Calculations on ordered Sc0.5In0.5N in No. 123 (+1.5% uniaxial strain along [001]) with MS2 (remark: without LO-TO splitting) yield a highest optical phonon frequency at Γ of 495 1/cm.
Calculations on an isolated sheet of molybdenum ditelluride (-1% biaxial strain in its plane) with LDA (remark: without LO-TO splitting) yield a highest optical phonon frequency at Γ of 301 1/cm.
With PBEsol, we obtain for YHF in F-43m (at 12 GPa) (remark: without LO-TO splitting) a highest optical phonon frequency at Γ of 1087 1/cm.
With MACE-MPA-0 (machine-learned potential), we obtain for Ag5Pt in No. 164 (remark: without LO-TO splitting) a highest optical phonon frequency at Γ of 153 1/cm.
With PET-OMat-S (machine-learned potential), we obtain for fluorite-type purple plague (+0.75% uniaxial strain along [001]) (remark: without LO-TO splitting) a highest optical phonon frequency at Γ of 235 1/cm.
With MACE-MPA-0 (machine-learned potential), we obtain for SnHfS4 in No. 115 (remark: without LO-TO splitting) a highest optical phonon frequency at Γ of 302 1/cm.
Calculations on TiHfPb2O6 in No. 107 (at 5 GPa) with PBEsol (remark: without LO-TO splitting) yield a highest optical phonon frequency at Γ of 842 1/cm.
With MEAM (force field), we obtain for titanium nitride (+1% biaxial strain in the (001) plane) (remark: without LO-TO splitting) a highest optical phonon frequency at Γ of 497 1/cm.
With SevenNet-0 (machine-learned potential), we obtain for scandium aluminate in No. 161 (remark: without LO-TO splitting) a highest optical phonon frequency at Γ of 693 1/cm.
With PBEsol, we obtain for ordered AlP0.5As0.5 in No. 160 (remark: without LO-TO splitting) a highest optical phonon frequency at Γ of 422 1/cm.
Calculations on MoRuN2 in No. 187 with PET-OMat-S (machine-learned potential) (remark: without LO-TO splitting) yield a highest optical phonon frequency at Γ of 629 1/cm.
With PBEsol, we obtain for Co2NiSn in Fm-3m (remark: without LO-TO splitting) a highest optical phonon frequency at Γ of 249 1/cm.
With PET-OMat-S (machine-learned potential), we obtain for Ca2SbVO6 in I4/m (remark: without LO-TO splitting) a highest optical phonon frequency at Γ of 721 1/cm.
With PET-MAD-S 1.6 (machine-learned potential), we obtain for Ga2S2Se in No. 44 (+2.4% biaxial strain in the (100) plane, other dimensions held) (remark: without LO-TO splitting) a highest optical phonon frequency at Γ of 326 1/cm.
Calculations on rock-salt CaS in Fm-3m (+2% uniaxial strain along [001]) with PBE (remark: without LO-TO splitting) yield a highest optical phonon frequency at Γ of 222 1/cm. In the lab, unstrained CaS (Fm-3m) shows a highest zone-centre phonon of 229 cm⁻¹ (single crystal, infrared reflection).
Calculations on CaF2-type cobalt disilicide with GFN1-xTB (tight binding) (remark: without LO-TO splitting) yield a highest optical phonon frequency at Γ of 337 1/cm.